| formula | space group | system | functional | remark | result | experiment |
|---|---|---|---|---|---|---|
| MgNi₂Si | Pmmn | - | GGA-PBE | - | calculated E_gap 0.00 eV | - |
| ZnPt₃O₄ | Cmmm | non-spin-polarized | r2SCAN meta-GGA | - | E_f -0.70 eV/atom | - |
| Eu₃Cu₂P₂N | I4/mmm | - | r2SCAN meta-GGA | - | volumetric mass density 7.43 g/cc; energy above the convex hull of competing phases 117 meV atom⁻¹; atomization energy per atom 4.18 eV/atom; DOS at E_F 0.94 per eV per atom | - |
| LiTiPdGa | F-43m | - | r2SCAN+rVV10 | - | E_f -0.60 eV/atom | - |
| CaNi₄In | F4̄3m | - | r2SCAN meta-GGA | the magnetic order is undecided | site magnetic moment (max.) 0.20 μ_B; saturation magnetization 0.09 T; magnitude of the spin polarisation of the Fermi-level density of states 17 %; energy of the lowest non-ferromagnetic order relative to the ferromagnetic state 1 meV per magnetic atom | - |
| Nb₂In₁₅S₃ | P6̄m2 | - | r2SCAN meta-GGA | - | volume per atom 24.2 Å³/atom | - |
| MgVO₃ | I4₁/amd | - | r2SCAN+U | - | volume per atom 13.9 Å³/atom | MgVO3 (Cmmm): volume = 13.88 Å³/atom (diffraction) |
| BaPdZrSe₃ | Cmcm | - | optB86b-vdW | - | volume per atom 23.8 Å³/atom | - |